{"compound": "AgCrS2", "space_group": "R3m", "system": "+2% biaxial strain in the (0001) plane", "experiment": "unstrained AgCrS2 (R3m): volume 18.11 Å³/atom (diffraction)", "method": "PBE+U", "volume [Å³ per atom]": 19.6}
{"compound": "Ti3Nb", "space_group": "Imm2", "system": "-3% biaxial strain in the (100) plane", "method": "PET-OMAD-S (machine-learned potential)", "volume [Å³ per atom]": 16.6}
{"compound": "K2PbSnF6", "space_group": "P4/mmm", "method": "HSE06@PBE", "theoretical band gap [eV]": 2.78}
{"compound": "ordered MgZr0.5Ti0.5O3", "space_group": "P4/mmm", "method": "PBEsol", "shear modulus (Hill average) [GPa]": 78.85, "Young's modulus (Hill average) [GPa]": 206.2, "elastic constant C11 [GPa]": 281.6, "elastic constant C12 [GPa]": 168.7, "elastic constant C13 [GPa]": 91.05}
{"compound": "Heusler TiAlRu2", "method": "PBEsol", "volume [Å³ per atom]": 13.7}
{"compound": "ordered Ge0.2Si0.8", "space_group": "C2/m", "method": "LDA", "hole mass (harmonic mean over directions) [m_e]": 0.191}
{"compound": "HfZrTiN3", "space_group": "P3m1", "method": "LDA (VWN)", "density of states within about 0.2 eV of the Fermi level [states/eV per atom]": 0.350}
{"compound": "PbZrO3", "space_group": "Amm2", "system": "+3% biaxial strain in the (100) plane, other dimensions held", "method": "PBEsol", "remark": "without LO-TO splitting", "highest zone-center phonon frequency [cm⁻¹]": 508}
{"compound": "Ru11Rh", "space_group": "Pmm2", "method": "SevenNet-l3i5 (machine-learned potential)", "formation energy [eV per atom]": 0.00}
{"compound": "ZrVSi4", "space_group": "F222", "method": "PBE", "density of states within about 0.2 eV of the Fermi level [states/eV per atom]": 0.297}
{"compound": "D022 TaAl3", "space_group": "I4/mmm", "system": "+1% uniaxial strain along [001]", "method": "EAM (force field)", "remark": "without LO-TO splitting", "highest zone-center phonon frequency [cm⁻¹]": 280}
{"compound": "ZrBr", "space_group": "R-3m", "experiment": "volume 24.86 Å³/atom (diffraction)", "method": "r2SCAN+rVV10", "volume [Å³ per atom]": 25.1}